Computed values

Q: What does PBEsol give for ordered Ba2SiN2BrI0.5Cl0.5 [P1] (at the lattice parameters of Ba4C2N4Br2ICl)?
A: The mean electron mass is 0.44 electron masses.

Q: What does PBEsol give for Zr3Fe2Rh [P4/mmm]?
A: The density of states within about 0.2 eV of the Fermi level is 0.631 states/eV per atom, the spin polarisation near the Fermi level is 43.91 %, the largest spin moment on one atom is 0.776 μB, the magnetocrystalline anisotropy (positive for an easy axis) is -0.005 meV/atom, the magnetocrystalline anisotropy per volume (positive for an easy axis) is -0.050 MJ/m³ and the orbital moment of the most magnetic element is 0.017 μB.

Experiment gives LuPd3 (Pm-3m) a volume of 16.43 Å³/atom (diffraction).
Q: What does PBEsol give for LuPd3 [Pm-3m]?
A: The volume is 16.2 Å³ per atom.

Q: What does HSE06 give for YWN3 [P21/m]?
A: The calculated band gap is 2.34 eV.

Task: estimate the r²SCAN result for Fe2PdB2 [P4/mbm].
Answer: density of states within about 0.2 eV of the Fermi level 0.539 states/eV per atom, spin polarisation near the Fermi level -40.42 % and largest spin moment on one atom 2.579 μB

Task: estimate the r²SCAN result for CaLaSe2 [P4/mmm] (under biaxial strain of -0.75% in the (001) plane).
Answer: volume 27.1 Å³ per atom

Q: What does HSE12 give for As3N5 [C2/c] (under 5 GPa pressure)?
A: The calculated band gap is 4.12 eV.

Q: What does PET-OMat-S (machine-learned potential) give for Sc5Co [C2/m] (remark: without LO-TO splitting)?
A: The top optical phonon is 235 cm⁻¹.

Task: estimate the EAM (force field) result for Fe2Pd3Pt2Ni [Amm2] (-4.5% uniaxial strain along [010]).
Answer: volume 13.3 Å³ per atom

Q: What does AM05 give for AuCd2InSe4 [I-42m]?
A: The volume is 28.1 Å³ per atom.

Task: estimate the r²SCAN result for CuAl8 [I4/mmm] (under biaxial strain of -1% in the (001) plane).
Answer: lattice constant a 8.297 Å, lattice constant c 3.959 Å, density 3.405 g/cm³, mean distance to the nearest neighbour 2.716 Å, shortest distance from Cu to its first shell of neighbours 2.728 Å and longest distance from Cu to its first shell of neighbours 2.750 Å

Task: estimate the r²SCAN result for HfPd2Se6 [C2/m] ((010) plane strained biaxially by +2%, remaining dimensions unchanged).
Answer: calculated smallest direct gap 0.690 eV

Q: What does HISS+SOC give for PbHg4SeTe4 [Imm2] (remark: doubtful)?
A: The hole mass (harmonic mean over directions) is 0.398 m_e.

Task: estimate the HSE06 result for PbMoF6 [P312] (uniaxial [0001] strain of -1.5%).
Answer: calculated band gap 2.08 eV

Q: What does MACE-MPA-0 (machine-learned potential) give for ordered CuIn0.5Al0.5O2 [P2/m]?
A: The bulk modulus is 139 GPa.

Task: estimate the SCAN0 result for Li2Lu2Pd2SnSi [R3m].
Answer: calculated band gap 1.32 eV